r2SCAN predicts that HgIn15O24 (P2/c) has a bulk modulus of 164 GPa.
r2SCAN predicts that Fe3Al2Si3 (P-1) has a volume of 12 Å³ per atom. Measurements on it find a volume of 12.54 Å³/atom (293 K, diffraction).
r2SCAN predicts that KCuHfS3 (Cmcm) has a shear modulus of 29 GPa and a Young's modulus of 72 GPa.
r2SCAN+rVV10 gives indium nitride (P63mc) a bulk modulus of 144 GPa. Experimentally, InN (wurtzite, P63mc) has a bulk modulus of 139 GPa (X-ray).
r2SCAN gives La2Rh2Au (Cmmm) a bulk modulus of 79 GPa.
HSE06 gives LiSrOF (Pnma) a theoretical least direct gap of 5.68 eV.
HSE06 gives PbLa7Cu16O32 (P1) a volume of 12 Å³ per atom.
HSE06 gives MgTa2N4 (Cmcm) a theoretical band gap of 1.3 eV.